First-principles data

- Ga2S2Se in Cc, (010) surface, 6.6 Å film: HSE06@PBE computed minimum direct energy gap 2.946 eV
- orthorhombic BN in Fmm2, nanosheet, 3L: GLLB-SC computed minimum direct energy gap 7.042 eV [lab value: BN (hexagonal (layered), P63/mmc): smallest direct gap 6.42 eV (film, 300 K, photocurrent excitation spectroscopy)]
- rhombohedral H3LiMg in R3c, (11-20) surface plane, 7.4 Å slab: HSE06 hybrid DFT computed minimum direct energy gap 4.307 eV
- rhombohedral Bi2Te3 in R-3m, nanosheet, 2L: rev-vdW-DF2 computed minimum direct energy gap 0.577 eV [lab value: bulk Bi2Te3 (R-3m): smallest direct gap 0.18 eV]